At the PBE+D3 level, the (10-10) surface plane of 2H-carborundum in P6<sub>3</sub>mc, no. 186 (hydrogen-terminated film, 5.4 Å thick) shows an electron affinity χ of 1.5 eV.
According to PBE+D3(BJ), a 2D sheet of orthorhombic SnMgO<sub>2</sub>I<sub>2</sub> in Pmm2, no. 25 (number of layers: 1) has a mean nearest-neighbour distance of 2.369 angstrom, a thickness between the outermost atoms of 6.335 angstrom, a lattice constant a of 3.623 angstrom and a b of 4.025 angstrom.
According to PBEsol, the (001) surface plane of cubic PtBaSi in P2<sub>1</sub>3, no. 198 (thickness t = 13.3 Å) has a mean nearest-neighbour distance of 2.592 angstrom, a slab thickness between the outermost nuclei of 11.80 angstrom and a minimum distance between any two atoms of 2.301 angstrom.
According to r2SCAN+D3(BJ), brizziite (sodium metaantimonate) (remark: doubtful: it includes the strain energy of another functional's geometry) has a formation energy per atom of -1.9 eV atom⁻¹.
At the LAK level, α-stannous sulfide shows a calculated minimum direct energy gap of 1.629 eV. Measurements on it find a smallest direct gap of 1.5 eV (orthorhombic alpha).
At the PBE+D3(BJ) level, I incorporated on the Se sublattice (I<sub>Se</sub>) (site 1 of 3) in trigonal PtHfSSe<sub>3</sub> in P3m1, no. 156 (1-in-12 replacement) shows a near-Fermi-level density of states (DOS, window half-width ≈ 0.4 eV) of 0.221 states/eV per atom.
At the PET-OMAD-S (machine-learned potential) level, orthorhombic AlGaInAs<sub>3</sub> in Imm2, no. 44 shows a bulk elastic modulus of 61 GPa.
At the HSE06@PBE level, a 2D sheet of monoclinic Sb<sub>4</sub>Se<sub>3</sub>Te<sub>3</sub> in Cm, no. 8 (thickness of 2 layers) shows a calculated bandgap energy of 0.6 eV. Experimentally, bulk Sb2Se1.5Te1.5 (alloy) has an optical gap of 0.09 eV (optical properties).
According to r2SCAN, a neutral P monovacancy (V<sub>P</sub>) in cristobalite-type boron orthophosphate (supercell size: 30 atoms) has a largest displacement of a host atom of 0.833 angstrom.
According to PBEsol, a neutral O vacancy in EuO in Fm-3m (32-atom cell) (remark: doubtful) has a near-Fermi-level density of states (DOS, window half-width ≈ 0.4 eV) of 0.926 states/eV per atom and a spin polarization near the Fermi level of 73.21 %.
According to PBEsol, orthorhombic copper silver sulfide in Cmcm, no. 63 has a lattice constant a of 3.906 angstrom, a b of 6.725 angstrom, a lattice parameter c of 8.046 angstrom, a mass per unit volume of 6.394 g/cm3, a mean nearest-neighbour distance of 2.297 angstrom and a minimum distance between any two atoms of 2.241 angstrom. In the lab, it shows a = 4.06, b = 6.66, c = 7.99 Å (diffraction, on the paper's own axes) and a density of 6.26 g/cm³ (stromeyerite).
According to PBEsol, the (001) surface plane of elemental silicon-II (thickness t = 10.5 Å) has a near-Fermi-level density of states (DOS, window half-width ≈ 0.2 eV) of 0.338 states/eV per atom.